Task: estimate the DFT-LDA result for rhombohedral La₂RhSe in R-3m.
Answer: DOS near EF (about ±0.2 eV) 0.545 states/eV per atom and ⟨vF⟩ 4.556 10⁵ m/s

Task: estimate the LDA+U result for tetragonal GaVO₄ (gallium vanadate) in I-4.
Answer: calculated bandgap 3.8 eV

Q: What does MACE-MPA-0 (machine-learned potential) give for tetragonal Ti₄Ga₃Hg in I4/mmm?
A: The lowest optical-branch frequency at the BZ center (negative for an imaginary mode) is 83.95 cm-1.

Q: What does GGA-PBEsol give for cubic SiC₂As₄ in Pn-3m?
A: The DOS near EF (about ±0.4 eV) is 0.764 states/eV per atom.

Task: estimate the PET-OMat-S (machine-learned potential) result for orthorhombic CaGe₂Te₃ in Immm.
Answer: lowest optical-branch frequency at the BZ center (negative for an imaginary mode) -93.25 cm-1

Task: estimate the GGA-PBEsol result for monoclinic SrNb₂O₆ (strontium metaniobate) in C2/m (remark: without LO-TO splitting).
Answer: ω_max(Γ) 847 cm-1

Q: What does GGA-PBEsol give for cubic ScReNi₄ in F-43m?
A: The calculated bandgap is 0.0 eV.

Task: estimate the GGA-PBEsol result for tetragonal ZrMoN in P4/nmm.
Answer: volume per atom 13 Å³ per atom

Task: estimate the optB88-vdW result for trigonal BaCaCu₂Ga₂ in P-3m1.
Answer: enthalpy of formation -0.4 eV/atom

Task: estimate the HSE result for La2CuO2 in I4/mmm.
Answer: calculated bandgap 0.0 eV

Q: What does LAK give for tetragonal Hf₂CuAs₄ in P-4m2 (remark: doubtful: it includes the strain energy of another functional's geometry)?
A: The enthalpy of formation is -0.5 eV/atom.

Q: What does mBJ give for tetragonal AgZnAsO₄ in I-4 (under biaxial strain of +1.5% in the (001) plane, other dimensions fixed)?
A: The calculated bandgap is 3.0 eV.

Task: estimate the r²SCAN result for PtPd3Mn4 in I4/mmm (-1.2% uniaxial strain along [100]).
Answer: lattice constant c 14.30 Å, crystal density 10.31 g/cm3, mean nearest-neighbour (NN) spacing 2.695 Å, minimum distance from Mn to its nearest neighbors 2.695 Å, distance from Mn to its farthest first-shell neighbor 2.876 Å and mean transverse strain ε_trans 0.396 %

Q: What does GGA-PBEsol give for rhombohedral Hf₂V₃Mn in R-3m?
A: The volume per atom is 15 Å³ per atom.

Task: estimate the optPBE-vdW result for orthorhombic K₂Li₄PSb in Pmm2.
Answer: Debye temperature from elastic constants 269.6 K

Q: What does GGA-PBEsol give for rhombohedral B₅As₂P₃ in R3m?
A: The enthalpy of formation is -0.3 eV/atom.

Task: estimate the GGA-PBEsol result for trigonal TiSi₂C₃ in P3m1 ((10-10)-plane biaxial strain: -0.5%).
Answer: total energy per atom referenced to zero strain 0.802 meV per atom and average in-plane stress (σxx + σyy)/2 (tensile > 0) -2.238 GPa

Q: What does GGA-PBEsol give for Cu2GaBTe4 in I-4 (+1% uniaxial strain along [100], other dimensions held)?
A: The calculated minimum direct band gap is 0.881 eV.

Q: What does rigid-ion Morse (force field) give for monoclinic Ca₂SnO₄ (calcium orthostannate) in P2₁/m (external pressure of 4 GPa)?
A: The volume per atom is 15 Å³ per atom.
In the lab, Ca2SnO4 (Pbam) at ambient pressure shows a volume of 13.02 Å³/atom (diffraction).

Task: estimate the GGA-PBEsol result for rhombohedral Sn₈S₃Se₄Te in R3m.
Answer: calculated bandgap 0.0 eV

Task: estimate the MACE-MPA-0 (machine-learned potential) result for tetragonal LaCoPtAs₂ in I-4m2.
Answer: highest zone-center phonon frequency of the computed cell 214.7 cm-1

Q: What does MS1 give for ScTiAl6 in P-6m2?
A: The DOS near EF (about ±0.2 eV) is 0.369 states/eV per atom.

Task: estimate the HSE result for In2Ga5P3As4 in R3m.
Answer: calculated bandgap 1.4 eV

Task: estimate the MACE-MPA-0 (machine-learned potential) result for monoclinic ordered Mg₀.₄Zn₀.₆O in Cm (lattice parameters set to Cd₂Zn₃O₅ values) (remark: without LO-TO splitting).
Answer: ω_max(Γ) 463 cm-1

Q: What does rVV10 give for trigonal La₂H₂ClI₃ in P3m1?
A: The lowest optical-branch frequency at the BZ center (negative for an imaginary mode) is 19.41 cm-1.

Task: estimate the HSE result for orthorhombic YMoN₃ in Ama2.
Answer: calculated minimum direct band gap 2.326 eV

Task: estimate the OFR2 result for La5YAu4Zn2 in I4mm.
Answer: DOS near EF (about ±0.4 eV) 0.878 states/eV per atom

Q: What does HSE give for Ba3PbSn2O9 in P-3m1?
A: The lowest optical-branch frequency at the BZ center (negative for an imaginary mode) is 76.56 cm-1.

Q: What does PET-OMat-S (machine-learned potential) give for Sr4Sc4In3Ga in I4mm (-2% uniaxial strain along [110])?
A: The lowest optical-branch frequency at the BZ center (negative for an imaginary mode) is 57.90 cm-1.

Task: estimate the TASK result for InGaSe2 in R3m (on the lattice of InAlSe2).
Answer: DOS near EF (about ±0.2 eV) 0.083 states/eV per atom

Task: estimate the r²SCAN+D3(BJ)-ATM result for Cs2OsO2Br4 in C2/m.
Answer: mh* (harmonic average over directions) 2.676 m₀

Q: What does HSE give for cubic Ba₃InO in Pm-3m?
A: The DOS near EF (about ±0.2 eV) is 0.894 states/eV per atom.